DFT results

tetragonal BST50 (P4/mmm), +1.5% equibiaxial strain in (001); GGA-PBE; calculated band gap: 1.66 eV; vs expt.: Ba0.5Sr0.5TiO3 (alloy, Pm-3m): optical gap = 3.96 eV (film)
trigonal Ga4TeSeS2 (P3m1), (0001) plane strained biaxially by +1.6%, remaining dimensions unchanged; PBE+D3(BJ); calculated band gap: 0.25 eV
tetragonal La2ScAlO6 (P4/mmm), pressure: 3 GPa; GGA-PBEsol; calculated band gap: 2.85 eV
Mg2Cd3Sn3O8 (P4mm); HSE03; calculated band gap: 0.00 eV
rhombohedral CuTlO2 (R-3m), fixed NaTlO2 cell; PW91; calculated band gap: 0.00 eV
argutite (germanium dioxide), starting from the rutile prototype; GW (G0W0 from PBE); calculated band gap: 3.30 eV; vs expt.: band gap = 4.68 eV (rutile, 10 K, optical absorption)
tetragonal silicon diselenide (P42/mnm); WC; calculated band gap: 0.00 eV; vs expt.: SiSe2 (phase not stated): band gap = 2.4 eV
monoclinic RuCo3Ge2Si2 (Cm), -2% equibiaxial strain in (001); GGA-PBEsol; calculated band gap: 0.00 eV
tetragonal ordered CdSe0.5Te0.5 (P4/mmm), pressure: 1.5 GPa; GGA-PBEsol; calculated band gap: 0.00 eV
monoclinic AlBP2 (Pm), uniaxial strain ε = +0.5% along [001]; PBE0@PBE; calculated band gap: 1.99 eV
trigonal ordered WSe0.5Te1.5 (P3m1); HSE06@PBE; calculated band gap: 1.13 eV
BaH2 (Pnma), -2.4% uniaxial strain along [100]; optB88-vdW; calculated band gap: 2.83 eV
trigonal CsRbPb2Sn2O7 (P3), uniaxial strain ε = +3% along [1-100]; PBE+D3 (remark: doubtful: the cells may differ in a second way, such as a distortion that only some of them made, so their differences needn't come from the stated change); calculated band gap: 2.73 eV
ordered Sn0.5Ge0.5O, 2D sheet, uniaxially strained by +1.2% along a shortest lattice vector; HSEsol; calculated band gap: 3.80 eV
hexagonal TiMo2C3 (P-6m2); GGA-PBE; calculated band gap: 0.00 eV
rhombohedral sodium bismuthate (R-3), fixed NaNbO3 cell; HSE06@PBE; calculated band gap: 3.12 eV; vs expt.: unstrained NaBiO3 (R-3): band gap = 2.62 eV
monoclinic InGa3P3As (Cm), -3% equibiaxial strain in (001); DFT-LDA; calculated band gap: 0.72 eV
monoclinic SnSi5Ge6 (C2), (010) plane strained biaxially by +2%, remaining dimensions unchanged; GGA-PBEsol; calculated band gap: 0.28 eV
CaMgCd2Cl8 (P2/m); optB88-vdW; calculated band gap: 3.74 eV
MnBiS2Cl (C2/m), +1% biaxial strain in the (001) plane; SCAN; calculated band gap: 1.10 eV
monoclinic GeSSe (Pc); HSE03; calculated band gap: 2.12 eV
orthorhombic Ru3Ir (Pmm2), +3% equibiaxial strain in (001); GGA-PBE; calculated band gap: 0.00 eV
cubic NaGe3 (Pm-3m); rSCAN; calculated band gap: 0.00 eV
tetragonal Y3Si6N11 (P4bm), pressure: 1.5 GPa; GFN1-xTB (tight binding); calculated band gap: 0.50 eV
cubic aluminum arsenide (F-43m), fixed AlP cell; AM05; calculated band gap: 1.27 eV; vs expt.: unstrained AlAs (F-43m): band gap = 2.17 eV (298 K)
monoclinic CsRbGe2Cl6 (Pm); GGA-PBEsol; calculated band gap: 3.63 eV
CuPb3Se2Te2 (Pm); GGA-PBEsol; calculated band gap: 0.00 eV
Li2NaBi (Fm-3m); PBEsol0; calculated band gap: 1.53 eV
trigonal Al4TeSe2S (P3m1), uniaxial strain ε = -0.8% along [1-100]; PBE+D3(BJ); calculated band gap: 0.42 eV
cubic SrVO3 (Pm-3m); HSE; calculated band gap: 0.00 eV
cubic tungsten trioxide, -1.5% equibiaxial strain in (001); rSCAN; calculated band gap: 0.61 eV; vs expt.: unstrained WO3 (phase not stated): band gap = 2.7 eV (indirect, approximate)
cadmium fluoride, 2D sheet, in-plane ε_xx = ε_yy = +3%; DFT-LDA; calculated band gap: 3.71 eV